Sc3GaN4 in No. 166, uniaxial [11-20] strain of +0.75% by DFT-PBEsol (remark: doubtful: the gap is so narrow that the bands may be inverted) → direction-averaged hole mass m_h (harmonic mean) 0.512 m_e
Pb2CdSe3 in No. 164 by PET-MAD-S 1.6 (machine-learned potential) → ΔE_f -0.7 eV per atom
tetragonal tungsten disilicide in No. 139 by DFT (LDA) → mean density of states in a window of roughly ±0.2 eV centred on E_F 0.083 states/eV per atom
Na6S5O in P31m, -1.5% biaxial strain in the (0001) plane by DFT-PBEsol → atomic volume 20 A^3/atom
LaBiAl2O6 in No. 155, (0001) plane strained biaxially by -1.5% by DFT-PBE → electron effective mass 0.33 m_e
Cd2SeTe in No. 160 by PET-OMat-S+D3(BJ) (machine-learned potential) → lowest ω_opt(Γ) (< 0 if imaginary) 24.43 cm-1
HfZr2TiO8 in No. 21, +3% shear, axes [010] and [100] by DFT-PBEsol → static k value 22
In3GaAlN5 in Cm by revPBE+D3(BJ) (remark: doubtful: it includes the strain energy of another functional's geometry) → ΔE_f -0.3 eV per atom
BiSbSe3, two-dimensional crystal, biaxial strain ε_∥ = +4.8% by WC (remark: doubtful: it includes the strain energy of another functional's geometry) → ΔE vs. the undeformed cell 32.89 meV/atom
ScY2N3 in No. 164 by MACE-MPA-0 (machine-learned potential) → second-order elastic constant C44 132.7 GPa, polycrystalline Poisson's ratio ν (Hill average) 0.195, polycrystalline P-wave velocity 8.104 km/s, polycrystalline transverse sound velocity 4.991 km/s, Debye temperature Θ_D from the average sound velocity 685.0 K
CdZnS2 in No. 156 by PBE+D3 (remark: without LO-TO splitting) → maximum zone-center phonon frequency (no LO-TO splitting) 330 cm-1
PbAsO3 in No. 225, under 8 GPa by MACE-MPA-0 (machine-learned potential) (remark: without LO-TO splitting) → maximum zone-center phonon frequency (no LO-TO splitting) 507 cm-1
Se2MoO9 in Cmmm by DFT-PBE → atomic volume 15 A^3/atom
InAl2P3 in No. 119, in the unit cell of InAl2As3 by PET-OMAD-S (machine-learned potential) → Hill shear modulus 35.40 GPa, E_Hill 84.77 GPa, second-order elastic constant C11 100.6 GPa, second-order elastic constant C12 10.97 GPa, second-order elastic constant C13 29.07 GPa, second-order elastic constant C33 80.98 GPa
ScAlN2 in No. 166, (10-10) plane strained biaxially by +0.5% by rev-vdW-DF2 → direction-averaged hole mass m_h (harmonic mean) 0.482 m_e, ΔE vs. the undeformed cell 0.731 meV/atom, average in-plane stress (σ_xx + σ_yy)/2 (tensile > 0) 2.387 GPa
ZrTiSe4 in No. 59 by DFT-PBE → ΔE_f -1.1 eV per atom
wurtzite GaN in P63mc by MACE-MPA-0 (machine-learned potential) → second-order elastic constant C44 83.61 GPa, polycrystalline Poisson's ratio ν (Hill average) 0.230, Vickers hardness predicted by an empirical model 15.41 GPa, polycrystalline P-wave velocity 6.994 km/s, polycrystalline transverse sound velocity 4.140 km/s, Debye temperature Θ_D from the average sound velocity 601.8 K; vs measured: C44 101 GPa (wurtzite), Poisson's ratio 0.183 (298 K), microindentation hardness 10.2 GPa (wurtzite), longitudinal speed of sound 7.799 km/s (single crystal, average of measured single-crystal elastic constants), transverse speed of sound 4.44 km/s (from the single-crystal elastic constants), Debye temperature 600 K (298 K)
Cs2PtAuF6 in Fm-3m by CHGNet 0.3.0 (machine-learned potential) → atomic volume 20 A^3/atom
ReSnS2Te2 in No. 44 by DFT-r2SCAN → mean density of states in a window of roughly ±0.4 eV centred on E_F 0.363 states/eV per atom
CoAg2Cu in P-6m2, +1% biaxial strain in the (0001) plane by DFT-PBE → mean density of states in a window of roughly ±0.2 eV centred on E_F 0.706 states/eV per atom, ⟨v_F⟩ 4.392 10⁵ m/s, spin polarisation in the vicinity of the Fermi level -55.27 %, maximum atom-resolved spin moment 1.819 μB, ΔE vs. the undeformed cell 1.777 meV/atom, average in-plane stress (σ_xx + σ_yy)/2 (tensile > 0) 2.206 GPa
Ga2O3 in R-3 by BLYP (remark: doubtful: it includes the strain energy of another functional's geometry) → ΔE_f -1.8 eV per atom; vs measured: Ga2O3 (β, monoclinic, C2/m): formation enthalpy -1089.1 kJ/mol, or -2.2576 eV/atom
MgCr2O4 in Fd-3m by DFT-HSE06 (remark: not the ground state) → maximum atom-resolved spin moment 2.478 μB; vs measured: ordered moment 2.2 μB (spinel, for Cr)
PbVCSn in Pmm2 by DFT (LDA) → calculated band gap 0.0 eV
B1 lanthanum phosphide, (001) plane strained biaxially by +1.5% by DFT-PBEsol → ΔE vs. the undeformed cell 6.790 meV/atom, average in-plane stress (σ_xx + σ_yy)/2 (tensile > 0) 2.721 GPa